We ran r²SCAN on PtSbS (P2_13, No. 198) and found that its V/N is 20 Å^3/atom.
We ran LDA on AgBr2 (C2/m, No. 12) and found that its V/N is 25 Å^3/atom.
When InBr (indium(I) bromide) (Fm-3m, No. 225) is calculated with HSE06+D3, the V/N is 38 Å^3/atom. Experimentally, InBr (Cmcm) has a volume of 32.67 Å³/atom (diffraction).
We ran r²SCAN+D4 on copper(I) bromide-IV (P4/nmm, No. 129) and found that its V/N is 22 Å^3/atom. In experiments on CuBr (F-43m), the volume is 23.09 Å³/atom (diffraction).
We ran r²SCAN+rVV10 on CeTh2O6 (I4/mmm, No. 139) and found that its V/N is 14 Å^3/atom.
When MgZr2CF4 (P-3m1) is calculated with r²SCAN+rVV10, the V/N is 13 Å^3/atom.
When CrNbN (P4/nmm) is calculated with r²SCAN+rVV10, the V/N is 11 Å^3/atom. Measurements on CrNbN (P4/nmm) find a volume of 11.36 Å³/atom (diffraction).
When Li2SbO(PO4) (P4/ncc, No. 130) is calculated with r²SCAN, the V/N is 13 Å^3/atom.
We ran GGA-PBEsol on Li2GeWO6 (R3) and found that its V/N is 9 Å^3/atom.
When ZrTe3 (zirconium tritelluride) (P2_1/m, No. 11) is calculated with r²SCAN, the V/N is 31 Å^3/atom. Experiment gives ZrTe3 (P21/m) a volume of 28.95 Å³/atom (293 K, diffraction).
We ran GGA-PBE on Ca3TlN (Pm-3m, No. 221) and found that its V/N is 24 Å^3/atom.
We ran GGA-PBEsol on Li2ZnMo2N4 (P63mc) and found that its V/N is 9 Å^3/atom.
We ran r²SCAN on LiHf6Be22 (Fm-3m) and found that its V/N is 11 Å^3/atom.
When Ta2Si2CN4 (P-6m2, No. 187) is calculated with r²SCAN+rVV10, the V/N is 11 Å^3/atom.
We ran r²SCAN on Li6Sb (R-3m) and found that its V/N is 18 Å^3/atom.
We ran GGA-PBEsol on RbPt2B2 (C2/m) and found that its V/N is 21 Å^3/atom.